DFT results

At the DFT-r2SCAN level, La2Ir4GeSi3 (P-4m2) (-3.6% biaxial strain in the (001) plane) shows an a of 4.076 Å, a unit cell dimension c of 10.38 Å, a crystal density of 11.59 g/cm^3, a ⟨dNN⟩ of 2.578 Å, a d_min(Si–first shell) of 2.416 Å and a longest Si bond length in the first coordination shell of 2.485 Å.
According to DFT-r2SCAN, Cu3Pt (P4/nmm) (+1.2% biaxial strain parallel to (001)) has an a of 2.756 Å, a unit cell dimension c of 13.21 Å, a crystal density of 12.77 g/cm^3, a ⟨dNN⟩ of 2.513 Å, a d_min(Pt–first shell) of 2.617 Å and a longest Pt bond length in the first coordination shell of 2.826 Å.
According to DFT-HSE06, SnRb2ClBr5 (I4mm) has an a of 7.668 Å, a unit cell dimension c of 10.77 Å, a crystal density of 3.800 g/cm^3 and a ⟨dNN⟩ of 2.843 Å.
As measured, Ca2SnO4 (Pbam) has a = 5.754, b = 9.702, c = 3.266 Å (diffraction, on the paper's own axes). At the DFT-HSE06 level, Ca2SnO4 (calcium orthostannate) (Pbam) shows an a of 5.746 Å, a lattice parameter b of 9.757 Å, a unit cell dimension c of 3.266 Å, a crystal density of 4.767 g/cm^3, a ⟨dNN⟩ of 2.153 Å and a d_min(Sn–first shell) of 2.025 Å.
At the DFT-HSE06 level, Cs2TeO2F4 (I4/mmm) (P = 1 GPa) (remark: doubtful: two programs disagree under PBEsol) shows an a of 6.197 Å, a ⟨dNN⟩ of 2.165 Å, a d_min(F–first shell) of 1.938 Å, a longest F bond length in the first coordination shell of 1.938 Å and a volumetric change of -5.655 %.
At the DFT-PBEsol level, ScBiO3 (Cc) (at 2.5 GPa) shows an a of 9.742 Å, a lattice parameter b of 5.706 Å, a unit cell dimension c of 9.959 Å, a crystal density of 7.627 g/cm^3, a ⟨dNN⟩ of 2.096 Å and a d_min(Sc–first shell) of 2.063 Å.
According to DFT-r2SCAN, Sc2GaN3 (Cmcm) (-1.5% biaxial strain parallel to (100)) has an a of 3.611 Å, a lattice parameter b of 18.72 Å, a unit cell dimension c of 4.435 Å, a crystal density of 4.469 g/cm^3, a ⟨dNN⟩ of 2.039 Å and a d_min(Ga–first shell) of 1.928 Å.
In experiments on Ni5Lu (P6/mmm), a = 4.832 Å. According to DFT-r2SCAN, Ni5Lu (P6/mmm) has an a of 4.789 Å, a unit cell dimension c of 3.912 Å, a crystal density of 10.01 g/cm^3 and a ⟨dNN⟩ of 2.457 Å.
According to HSE06+D3, Sc6S2Se2Te5 (C2/m) (at 1 GPa) has an a of 20.43 Å, a lattice parameter b of 3.939 Å, a unit cell dimension c of 10.17 Å, a crystal density of 4.734 g/cm^3, a ⟨dNN⟩ of 2.673 Å and a d_min(Sc–first shell) of 2.447 Å.
According to DFT-r2SCAN, Ge4SSe2Te (R3m) has an a of 3.949 Å, a unit cell dimension c of 42.96 Å, a crystal density of 5.222 g/cm^3 and a ⟨dNN⟩ of 2.645 Å.
As measured, C6H11AuCl2S3 (P212121) has a = 8.44, b = 9.092, c = 14.985 Å (173 K, diffraction, on the paper's own axes). According to HSE06+D3, C6H11AuCl2S3 (P212121) has an a of 8.383 Å, a lattice parameter b of 9.187 Å, a unit cell dimension c of 15.03 Å, a crystal density of 2.566 g/cm^3, a ⟨dNN⟩ of 1.336 Å and a d_min(H–first shell) of 1.089 Å.
According to r2SCAN+D3(BJ), Sn2S3Se (C2/m) (-1% biaxial strain parallel to (001)) has an a of 15.98 Å, a lattice parameter b of 3.667 Å, a unit cell dimension c of 12.46 Å, a crystal density of 4.780 g/cm^3, a ⟨dNN⟩ of 2.576 Å and a d_min(Sn–first shell) of 2.549 Å.
According to DFT-HSE06, Ti2CaBaO6 (Pmm2) (-1.2% biaxial strain parallel to (100)) has an a of 3.910 Å, a lattice parameter b of 5.504 Å, a unit cell dimension c of 5.564 Å, a crystal density of 5.119 g/cm^3, a ⟨dNN⟩ of 2.021 Å and a d_min(Ca–first shell) of 2.436 Å.
Measurements on SiO2 (C2221) find a = 5.034, b = 8.755, c = 8.212 Å (diffraction, on the paper's own axes). Measurements on unstrained SiO2 (α-tridymite, C2221) find a density of 2.26 g/cm³. At the DFT-HSE06 level, orthorhombic tridymite (SiO2) (C2221) (+0.8% biaxial strain in the (010) plane) shows an a of 5.084 Å, a lattice parameter b of 8.860 Å, a unit cell dimension c of 8.423 Å, a crystal density of 2.104 g/cm^3, a ⟨dNN⟩ of 1.605 Å and a d_min(Si–first shell) of 1.602 Å.
Measurements on unstrained Ni3Fe (L1_2, Pm-3m) find a = 3.54 Å. According to DFT-r2SCAN, L12 Ni3Fe (Pm-3m) (+4.5% biaxial strain in the (111) plane) has an a of 3.592 Å, a crystal density of 8.332 g/cm^3, a ⟨dNN⟩ of 2.483 Å, a d_min(Ni–first shell) of 2.483 Å, a longest Ni bond length in the first coordination shell of 2.596 Å and a perpendicular strain ε⊥ along the (111) normal of -2.449 %.
At the DFT-PBEsol level, SnAu2SbBi2 (Cm) (P = 4 GPa) shows an a of 8.180 Å, a lattice parameter b of 4.799 Å, a unit cell dimension c of 8.316 Å, a crystal density of 11.40 g/cm^3, a ⟨dNN⟩ of 2.856 Å and a d_min(Sn–first shell) of 2.817 Å.